Calculated properties

## N₅Zr₈ [R3̄m, rhombohedral], spin-orbit: if heavy
DFT (r2SCAN) results
electrical resistivity of a square nanowire 8 nm wide at 300 K (r2SCAN, with any SOC correction): 56.2 μΩ cm

## Mg₂O₈Sn₃ [P6₃mc, hexagonal]
Boltzmann equation in the hybrid HSE06 results
HSE06 BTE fraction of phonon thermal conductivity arising from intermode tunneling at 300 K: 3.53 %
highest-to-lowest directional ratio of lattice thermal conductivity κ_l at 300 K obtained by solving the BTE with HSE06: 2.07
LTC in the most thermally resistive direction at 300 K from the phonon Boltzmann equation at the HSE06 level: 6.61 W/m-K
mean frequency-normalised phonon linewidth at 300 K from HSE06 Boltzmann transport: 1.34 %
direction-averaged lattice thermal conductivity κ_lat at 300 K from the HSE06 phonon BTE: 11.31 W/m-K
κ_l,avg (HSE06, T = 300 K, grain size 20 nm): 3.34 W/m-K

## triclinic cupric tungstate
DFT (r2SCAN) results
volume: 11.1 Å³/atom
experiment: volume 11.02 Å³/atom (diffraction)

## chalcopyrite copper gallium ditelluride
DFT (r2SCAN) results
λ (r2SCAN, 0.1 holes/atom): 0.19
logarithmic average phonon frequency ω_log at 0.1 holes per atom in r2SCAN: 9.7 meV
anisotropic T_c at a doping of 0.1 holes per atom (r2SCAN): 0.0 K
superconducting T_c at 0.1 holes/atom (r2SCAN): 0.0 K

## MgHg2CdTe4 [I-4], temperature: 300
Boltzmann equation in r2SCAN results
r2SCAN direction-averaged lattice thermal conductivity κ_L at 300 K: 0.712 W/m-K
lowest principal lattice thermal conductivity at 300 K from the phonon Boltzmann equation with r2SCAN force constants: 0.69 W/m-K
anisotropy factor κ_lat(max)/κ_lat(min) at T = 300 K from the BTE with the r2SCAN meta-GGA: 1.10
average relative linewidth ⟨Γ/ω⟩ at 300 K from the r2SCAN phonon Boltzmann equation: 5.98 %
ratio of coherence conductivity κ_c to total lattice thermal conductivity κ_L at 300 K (BTE with the r2SCAN functional): 11.56 %

## CuMg₂Zr [P4/nmm, tetragonal]
DFT (r2SCAN) results
D_calc: 4.31 g cm⁻³
energy relative to competing phases: 18 meV per atom
E_coh: 3.33 eV atom⁻¹
Fermi-level density of states: 0.37 per eV per atom

## Al₂CuLiTe₄ [I4̄, tetragonal]
Boltzmann equation in r2SCAN+rVV10 results
ratio of coherence conductivity κ_c to total lattice thermal conductivity κ_L at 300 K (BTE with the r2SCAN functional): 0.75 %
anisotropy factor κ_lat(max)/κ_lat(min) at T = 300 K from the BTE with the r2SCAN meta-GGA: 1.04
lowest principal lattice thermal conductivity at 300 K from the phonon Boltzmann equation with r2SCAN force constants: 7.00 W/m-K
average relative linewidth ⟨Γ/ω⟩ at 300 K from the r2SCAN phonon Boltzmann equation: 1.15 %
mean κ_lat at T = 300 K obtained by solving the phonon Boltzmann equation with r2SCAN force constants: 7.10 W/m-K

## cubic hafnium(IV) oxide [Fm3̄m, cubic]
r2SCAN with the gap of HSE06, with independent particles results
imaginary refractive index k of the film at 193 nm: 0.33
film RI at 193 nm: 2.94

## Sc2TiO5 [Cmcm]
r2SCANh, of the electrons alone, at long wavelengths results
double refraction: 0.060
refractive index n: 2.047

## Ho₃O₇W [C222₁, orthorhombic]
r2SCAN+U results
remark: without LO-TO splitting
maximum zone-center phonon frequency (no LO-TO splitting): 844 cm^-1

## Ba₅I₄Tl [I4/m, tetragonal]
DFT (r2SCAN) results
formation energy from the elements: -1.42 eV atom⁻¹

## ordered Mg₀.₇₅Cd₀.₂₅Se [P4̄3m, cubic]
DD-r2SCANH with spin-orbit coupling results
calculated E_gap: 3.69 eV

## As₂Ba₂Mn₂O [P6₃/mmc, hexagonal]
r2SCAN+rVV10 results
formation energy from the elements: -1.48 eV atom⁻¹

## Ag₃Li₁₃ [Amm2, orthorhombic]
r2SCAN with the coupling to phonons results
Sommerfeld constant from r2SCAN with any spin-orbit coupling correction included: 20.87 mJ/(mol K²)

## Co₃Fe₁₃ [Pm3̄m, cubic], (210) surface
DFT (r2SCAN) results
surface energy: 2.68 J m-2

## pyrite-type MgSe₂ [Pa3̄, cubic], temperature: 300, mass of: Mg, mass: 65.4
Boltzmann equation in r2SCAN, with Mg's mass set to 65.4 results
average lattice thermal conductivity at 300 K (BTE, r2SCAN) with the atomic mass of one element changed: 4.52 W/m-K
largest principal value of the r2SCAN BTE lattice thermal conductivity tensor at 300 K with the mass of one element artificially altered: 4.52 W/m-K
smallest principal component of the lattice thermal conductivity tensor at 300 K from the Boltzmann transport equation with r²SCAN and a modified mass for one element: 4.52 W/m-K
κ_lat anisotropy ratio (max/min) at 300 K from the r2SCAN phonon BTE with mass substitution on a single element: 1.00
κ_lat (avg., isotopically pure, 300 K, r2SCAN-BTE, mass of one element modified): 4.67 W/m-K
mean phonon Γ/ω at 300 K (r2SCAN BTE, atomic mass of one species altered): 1.73 %

## α-copper(II) orthovanadate
r2SCAN+U results
maximum local magnetic moment: 0.67 Bohr magnetons
magnetization: 0.00 T
energy advantage of parallel spin alignment over the best alternative arrangement: -10 meV per magnetic atom

## O₆VY₃ [R3̄, rhombohedral]
DFT (r2SCAN) results
D_calc: 5.06 g cm⁻³
energy relative to competing phases: 27 meV per atom
E_coh: 6.97 eV atom⁻¹

## Cu₂S₂SeZr [C2/m, monoclinic]
DFT (r2SCAN) results
formation energy from the elements: -0.98 eV atom⁻¹

## CsI₃Ni [P6₃/mmc, hexagonal]
r2SCAN with the gap of HSE06, with independent particles results
imaginary refractive index k of the film at 365 nm: 0.64
film RI at 365 nm: 2.13

## BCo₂Fe [Pnma, orthorhombic], (101) surface
DFT (r2SCAN) results
surface energy: 2.69 J m-2

## ZnBe3Se4 [P-43m]
AMSET without the carriers' screening of phonons (r2SCAN's bands fitted to HSE06's, with spin-orbit coupling) results
μ_n at 900 K from AMSET: 24 cm²/(V s)
maximum n-type power factor at 900 K (AMSET): 23.7 μW/(cm K²)
Seebeck coefficient calculated with AMSET at 900 K and an electron concentration of 10¹⁹ cm⁻³: -437 μV K⁻¹
peak dimensionless figure of merit for electron carriers at 900 K with an assumed phonon thermal conductivity κ_ph: 1.05
AMSET-calculated n-type mobility at 900 K along the axis with the second-highest mobility: 24 cm²/(V s)
inverse electron lifetime due to polar phonons in the impurity-free crystal at 900 K: 160.9 per ps

## Ag₂F₆Ru [C2/m, monoclinic]
DFT (r2SCAN) results
formation energy from the elements: -1.67 eV atom⁻¹

## NaO₁₃P₂V₃ [Pna2₁, orthorhombic]
r2SCAN+U results
volume: 13.3 Å³/atom

## Na3InO3 [P21/c]
hybrid DFT (HSE06) results
calculated E_gap: 3.13 eV

## In₂SbTi₅ [I4/mmm, tetragonal]
r2SCAN, from the optical spectrum results
conduction-electron plasma energy: 2.53 eV

## ordered Sn₀.₅Ge₀.₂₅Si₀.₂₅ [I4̄2d, tetragonal]
DFT (r2SCAN) results
D_calc: 5.02 g cm⁻³
energy relative to competing phases: 91 meV per atom
E_coh: 3.68 eV atom⁻¹

## CaPtGa [Pnma]
Ziman's formula (on r2SCAN's electron-phonon coupling, with PBEsol's spin-orbit correction) results
temperature coefficient of the phonon-limited resistivity at 300 K (r2SCAN, with any spin-orbit correction): 0.349 % per K

## CaCoLa₂ [R3m, rhombohedral]
DFT (r2SCAN) results
D_calc: 4.53 g cm⁻³
energy relative to competing phases: 82 meV per atom
E_coh: 3.63 eV atom⁻¹
Fermi-level density of states: 0.82 per eV per atom

## GaLiPo₂ [I4̄2d, tetragonal]
hybrid DFT (HSE06) results
calculated smallest valence-to-conduction band separation at the same k-point: 1.39 eV

## BiCaLi [Pnma, orthorhombic]
optB86b-vdW results
D_calc: 5.56 g cm⁻³
energy relative to competing phases: -84 meV per atom

## Br₆Na₃Nd [R3̄, rhombohedral], (101̄1) surface
r2SCAN+rVV10 results
surface energy: 0.26 J m-2